First-principles data

* GeSiO₄ (I4̄): DFT-PBEsol mean electron effective mass 0.55 m_e
* KBaTi₂O₆ (P4/mmm), (001) plane strained biaxially by +2.4%, remaining dimensions unchanged: DFT (LDA) density of states within about 0.2 eV of the Fermi level 0.499 states/eV per atom, energy relative to the unstrained cell 16.65 meV/atom, mean in-plane stress, positive in tension 9.098 GPa
* delafossite CuAlO₂ (R3̄m), +0.8% (0001) biaxial strain: DFT-r2SCAN (remark: doubtful) hole mass (harmonic mean over directions) 2.765 m_e; vs lab value: unstrained CuAlO2 (delafossite 3R, R-3m): hole mass = 0.6 m_e (single crystal, in the basal plane, 300 K, ARPES)
* rutile TiO2 (P42/mnm), +3% biaxial strain in the (100) plane: DFT-PBE lattice constant c 3.053 Å, density 4.055 g/cm³, mean distance to the nearest neighbour 1.987 Å, shortest distance from O to its first shell of neighbours 1.987 Å, longest distance from O to its first shell of neighbours 2.008 Å, strain normal to the (100) plane -3.511 %; vs lab value: unstrained TiO2 (rutile, P42/mnm): a = 4.58, c = 2.95 Å, density = 4.23 g/cm³ (natural mineral)